First-principles data

At the r²SCAN level, W3TiC2Ge2 (space group #156) shows a mass per unit volume of 12.03 g/cm3, an average nearest-neighbor distance of 2.265 Å, a unit-cell parameter a of 3.163 Å, a lattice parameter c of 12.25 Å and a W-site bond length averaged over the 3 nearest neighbours of 2.135 Å. At the HSE06+D3 level, TiSnPtS6 (space group #146) (+2% biaxial strain in the (0001) plane) shows an out-of-plane strain normal to (0001) of -1.954 %. At the GGA-PBEsol level, Hg2Tl4SeO (space group #10) shows an O-site bond length averaged over the 6 nearest neighbours of 2.586 Å. According to r2SCAN+rVV10, fcc Ar (space group #225) (at 4 GPa) has a calculated lowest direct bandgap of 10.14 eV. In the lab, Ar (fcc, Fm-3m) at ambient pressure shows a band gap of 14.2 eV. According to HSE, YIr2P2 (space group P4/nmm) has a calculated energy band gap of 0.0 eV. At the HSE level, TaVW6 (space group #65) shows a calculated energy band gap of 0.0 eV. At the GGA-PBEsol level, NiPt4Al5 (space group #156) (on the lattice of NiAg4Al5) shows a calculated energy band gap of 0.0 eV. At the rev-vdW-DF2 level, PtTe (space group R-3m) (+0.75% shear strain between [11-20] and [1-100]) shows a calculated energy band gap of 0.0 eV. As measured, unstrained PtTe (R-3m) has a band gap of 0 eV (a metal, no gap). At the GGA-PBEsol level, a 2D sheet of B2NSb (+2.25% biaxial strain in its plane) (remark: without LO-TO splitting) shows a highest Γ-point phonon frequency of 1085 cm^-1. According to DFT-LDA, NbMn3Te4 (space group #215) has a net magnetic moment μ of 1.4 μB per atom. According to GGA-PBEsol, CrVCo4Al2 (space group R-3m) has a net magnetic moment μ of 0.6 μB per atom. At the WC level, Sc5In2N7 (space group #12) (C2/m order with 33% unlike pairs) (remark: doubtful: it includes the strain energy of another functional's geometry) shows an E_form of -1.4 eV per atom. At the GGA-PBEsol level, Ir2PtNi (space group #119) shows a volume of 13 A^3/atom. At the GGA-PBEsol level, Mn2HfMoO8 (space group #65) (remark: without LO-TO splitting) shows a highest Γ-point phonon frequency of 751 cm^-1. According to HSE, Cs2ZnSnTeSe3 (space group #8) has a unit-cell parameter a of 7.077 Å, a cell parameter along the b axis of 12.83 Å, a lattice parameter c of 7.083 Å, a mass per unit volume of 4.833 g/cm3, an average nearest-neighbor distance of 2.820 Å and a β (conventional cell) of 119.5 °. According to GGA-PBEsol, Al3BNP3 (space group #8) (-2% biaxial strain in the (010) plane) has an absorption edge at α = 10 μm⁻¹ of 2.400 eV, a reflectance at 589 nm of 32.49 %, a refractive index at 589 nm of 3.611, an extinction coefficient κ (λ = 589 nm) of 0.362, a refractive index at 193 nm of 1.821 and an extinction coefficient κ (λ = 193 nm) of 2.732. At the PET-OMat-S (machine-learned potential) level, Rb3TcH6 (space group #225) shows an E_form of -0.1 eV per atom. According to rev-vdW-DF2+SOC, L10 NiFe (+2.25% shear strain between [100] and [001]) has a net magnetic moment μ of 1.6 μB per atom. In the lab, unstrained Fe0.5Ni0.5 (alloy, Fm-3m) shows a saturation moment per atom of 1.56 μB (single crystal, 300 K, disordered, volume magnetization). At the HISS level, Mg4Sn3 (space group Immm) shows a volume of 23 A^3/atom. According to GGA-PBEsol, IrAl2 (space group #225) (+2% uniaxial strain along [111]) has a volume of 17 A^3/atom. According to revTPSS, PbGeAs2O8 (space group #12) (remark: doubtful) has an orientationally averaged effective hole mass (harmonic average) of 1.780 m0. According to PBE0, Be3HgS4 (space group P-43m) has a calculated energy band gap of 4.1 eV. According to r²SCAN, CuGaSi2O6 (space group R3) (+1% biaxial strain in the (0001) plane) has a ΔE vs. the undeformed cell of 2.810 meV/atom and an average in-plane normal stress (+ tensile, − compressive) of 5.381 GPa. According to WC, V2GeO6 (space group C2/m) (no spin) has an electronic density of states near the Fermi level (within about 0.4 eV) of 0.730 states/eV per atom.